DFT results

MACE-MPA-0 (machine-learned potential) gives cubic perovskite GeTiO3 a shear modulus (Hill average) of 59.93 GPa, a Young's modulus (Hill average) of 159.5 GPa, an elastic constant C11 of 271.9 GPa, an elastic constant C12 of 99.64 GPa, an elastic constant C44 of 46.85 GPa and a Poisson's ratio (Hill average) of 0.331.

SevenNet-0 (machine-learned potential) gives CoCu [P63/mmc] a shear modulus (Hill average) of 50.57 GPa, a Young's modulus (Hill average) of 136.3 GPa, an elastic constant C11 of 235.0 GPa, an elastic constant C12 of 135.3 GPa, an elastic constant C13 of 90.12 GPa and an elastic constant C33 of 241.4 GPa.

DFT (PBE) gives In4AsN3 [P-43m] a shear modulus (Hill average) of 37.50 GPa, a Young's modulus (Hill average) of 99.06 GPa, an elastic constant C11 of 124.7 GPa, an elastic constant C12 of 75.97 GPa, an elastic constant C44 of 50.07 GPa and a Poisson's ratio (Hill average) of 0.321.

PET-OMAD-S (machine-learned potential) predicts that WTi3N4 [P-3m1] has a shear modulus (Hill average) of 173.0 GPa, a Young's modulus (Hill average) of 431.3 GPa, an elastic constant C11 of 490.1 GPa, an elastic constant C12 of 139.9 GPa, an elastic constant C13 of 168.3 GPa and an elastic constant C33 of 648.1 GPa.

DFT (PBEsol) predicts that ordered HgS0.5Se0.5 [Cm] (remark: doubtful) has a shear modulus (Hill average) of 14.31 GPa, a Young's modulus (Hill average) of 39.47 GPa, a Poisson's ratio (Hill average) of 0.379, a longitudinal speed of sound in a polycrystal of 3.069 km/s, a transverse speed of sound in a polycrystal of 1.354 km/s and an elastic Debye temperature of 151.2 K.

MACE-MPA-0 (machine-learned potential) gives Pb2MnS3 [C2/m] a shear modulus (Hill average) of 18.28 GPa, a Young's modulus (Hill average) of 49.70 GPa, a Poisson's ratio (Hill average) of 0.359, a longitudinal speed of sound in a polycrystal of 3.540 km/s, a transverse speed of sound in a polycrystal of 1.659 km/s and an elastic Debye temperature of 193.9 K.

In the lab, CsI (Pm-3m) shows a shear modulus of 7.3 GPa (CsCl type), a Young's modulus of 18 GPa, a C11 of 24.5 GPa (single crystal, 293 K, ultrasonic), a C12 of 6.59 GPa (CsCl type, single crystal, 286 K), a Poisson's ratio of 0.27 (cubic, polycrystal, 293 K) and a longitudinal speed of sound of 2.225 km/s (CsCl type, 286 K, Hill average of single-crystal elastic constants, ultrasonic pulse). MS2 predicts that B2 cesium iodide (remark: doubtful: the smearing may have much effect on the result) has a shear modulus (Hill average) of 4.62 GPa, a Young's modulus (Hill average) of 12.25 GPa, an elastic constant C11 of 15.80 GPa, an elastic constant C12 of 9.50 GPa, a Poisson's ratio (Hill average) of 0.324 and a longitudinal speed of sound in a polycrystal of 2.010 km/s.

MACE-MPA-0 (machine-learned potential) gives Zr2RhAuSn2 [R3m] a shear modulus (Hill average) of 48.42 GPa, a Young's modulus (Hill average) of 127.7 GPa, an elastic constant C11 of 185.2 GPa, an elastic constant C12 of 86.55 GPa, an elastic constant C13 of 79.02 GPa and an elastic constant C33 of 193.9 GPa.

DFT (PBEsol) gives InGa2As3 [P3m1] (remark: doubtful) a shear modulus (Hill average) of 31.69 GPa, a Young's modulus (Hill average) of 81.39 GPa, an elastic constant C11 of 105.8 GPa, an elastic constant C12 of 46.69 GPa, an elastic constant C13 of 32.99 GPa and an elastic constant C33 of 128.9 GPa.

SevenNet-l3i5 (machine-learned potential) gives PbCdSiTe4 [R3m] a shear modulus (Hill average) of 10.26 GPa, a Young's modulus (Hill average) of 28.09 GPa, an elastic constant C11 of 53.62 GPa, an elastic constant C12 of 25.40 GPa, an elastic constant C13 of 28.07 GPa and an elastic constant C33 of 52.50 GPa.

MACE-MPA-0+D3(BJ) (machine-learned potential) gives MgZnSn2O6 [R3] a shear modulus (Hill average) of 63.90 GPa, a Young's modulus (Hill average) of 169.0 GPa, an elastic constant C11 of 283.9 GPa, an elastic constant C12 of 134.2 GPa, an elastic constant C13 of 95.78 GPa and an elastic constant C33 of 227.9 GPa.

PET-MAD-S 1.6 (machine-learned potential) predicts that TiVSi4 [F222] has a shear modulus (Hill average) of 130.8 GPa and a Young's modulus (Hill average) of 305.2 GPa.

MACE-MPA-0 (machine-learned potential) predicts that PdIr3GeSi [Pmma] has a shear modulus (Hill average) of 66.61 GPa, a Young's modulus (Hill average) of 183.0 GPa, a Poisson's ratio (Hill average) of 0.374, a longitudinal speed of sound in a polycrystal of 4.698 km/s, a transverse speed of sound in a polycrystal of 2.111 km/s and an elastic Debye temperature of 290.6 K.

RPBE gives Ba2PbSnO6 [Fm-3m] (remark: doubtful) a shear modulus (Hill average) of 66.47 GPa, a Young's modulus (Hill average) of 161.4 GPa, an elastic constant C11 of 194.8 GPa, an elastic constant C12 of 43.58 GPa, an elastic constant C44 of 61.00 GPa and a Poisson's ratio (Hill average) of 0.214.

MACE-MPA-0 (machine-learned potential) gives RhCo [Imma] a shear modulus (Hill average) of 119.0 GPa, a Young's modulus (Hill average) of 302.8 GPa, a highest zone-centre vibration of the computed cell of 244.4 cm⁻¹, an energy relative to the R-3m order of -4.582 meV/atom, a Poisson's ratio (Hill average) of 0.273 and a longitudinal speed of sound in a polycrystal of 6.052 km/s.

PET-MAD-S 1.6 (machine-learned potential) predicts that Al7P6As [Cm] has a shear modulus (Hill average) of 46.63 GPa, a Young's modulus (Hill average) of 116.6 GPa, a Poisson's ratio (Hill average) of 0.251, a Vickers hardness (empirical estimate) of 7.040 GPa, a longitudinal speed of sound in a polycrystal of 7.401 km/s and a transverse speed of sound in a polycrystal of 4.269 km/s.

PET-OMat-S (machine-learned potential) gives Ba10P5ClBr4 [R-3m] a shear modulus (Hill average) of 14.69 GPa, a Young's modulus (Hill average) of 36.93 GPa, an elastic constant C11 of 50.40 GPa, an elastic constant C12 of 15.44 GPa, an elastic constant C13 of 15.53 GPa and an elastic constant C33 of 36.49 GPa.

MACE-MPA-0 (machine-learned potential) gives RhPtCd4 [I4/mmm] a shear modulus (Hill average) of 35.16 GPa, a Young's modulus (Hill average) of 90.92 GPa, a Poisson's ratio (Hill average) of 0.293, a longitudinal speed of sound in a polycrystal of 3.602 km/s, a transverse speed of sound in a polycrystal of 1.949 km/s and an elastic Debye temperature of 229.9 K.

DFT (PBE) predicts that PbSi5N8 [R-3m] (on the lattice of GeSi5N8) has a shear modulus (Hill average) of 216.5 GPa, a Young's modulus (Hill average) of 541.4 GPa, an elastic constant C11 of 651.5 GPa, an elastic constant C12 of 198.9 GPa and an elastic constant C13 of 203.9 GPa.

PET-OMAD-S (machine-learned potential) gives ordered Hf0.5Ti0.5N [P-6m2] a shear modulus (Hill average) of 149.0 GPa, a Young's modulus (Hill average) of 371.2 GPa, an elastic constant C11 of 466.8 GPa, an elastic constant C12 of 153.8 GPa, an elastic constant C13 of 106.2 GPa and an elastic constant C33 of 520.1 GPa.

DFT (PBEsol) predicts that Ca2SbF [P4/mmm] has a shear modulus (Hill average) of 34.10 GPa, a Young's modulus (Hill average) of 83.04 GPa, an elastic constant C11 of 94.55 GPa, an elastic constant C12 of 41.32 GPa, an elastic constant C13 of 18.06 GPa and an elastic constant C33 of 98.45 GPa.

MACE-MPA-0 (machine-learned potential) gives Nb3CO2 [P-3m1] a shear modulus (Hill average) of 58.08 GPa, a Young's modulus (Hill average) of 161.2 GPa, an elastic constant C11 of 352.8 GPa, an elastic constant C12 of 194.8 GPa, an elastic constant C13 of 192.0 GPa and an elastic constant C33 of 295.6 GPa.

Experiment gives TlInSe2 (I4/mcm) a C11 of 42.11 GPa (single crystal, ultrasonic pulse-echo overlap), a C12 of 12.59 GPa (single crystal, ultrasonic pulse-echo overlap) and a C13 of 8.93 GPa (single crystal, ultrasonic pulse-echo overlap). r2SCAN meta-GGA predicts that thallium indium diselenide [I4/mcm] has a shear modulus (Hill average) of 14.11 GPa, a Young's modulus (Hill average) of 36.29 GPa, an elastic constant C11 of 43.31 GPa, an elastic constant C12 of 16.85 GPa and an elastic constant C13 of 15.25 GPa.

PET-MAD-S 1.6 (machine-learned potential) predicts that InGa2Sb3As2P4 [P1] has a shear modulus (Hill average) of 24.64 GPa, a Young's modulus (Hill average) of 62.63 GPa, a Poisson's ratio (Hill average) of 0.271, a longitudinal speed of sound in a polycrystal of 3.963 km/s, a transverse speed of sound in a polycrystal of 2.221 km/s and an elastic Debye temperature of 252.6 K.